First-principles data

1. ordered In0.8Al0.2N (Imm2, No. 44), +2.4% strain applied along the [010] axis: HSE06 atomic volume 14.4 Å³/atom
2. Ca6Se3O2 (C2/m): PBEsol atomic volume 22.1 Å³/atom
3. TiTe3 (P21/m), at 4 GPa: r²SCAN+D3(BJ) atomic volume 24.9 Å³/atom
4. tantalum diarsenide (TaAs2) (P4/nmm, No. 129): r²SCAN+SOC atomic volume 17.7 Å³/atom
5. TeSe3O8 (Pm, No. 6): r²SCAN+D3(BJ) atomic volume 14.4 Å³/atom
6. In2Cd2O5 (R3m, No. 160): r2SCAN atomic volume 14.7 Å³/atom
7. alumina (Al2O3) (R3m, No. 160), (0001) plane strained biaxially by -1.5%: r2SCAN atomic volume 8.8 Å³/atom; vs experiment: unstrained Al2O3 (R-3c): volume 8.49 Å³/atom (298 K, diffraction)
8. ZnBa4 (I4/mmm, No. 139): PBEsol atomic volume 47.1 Å³/atom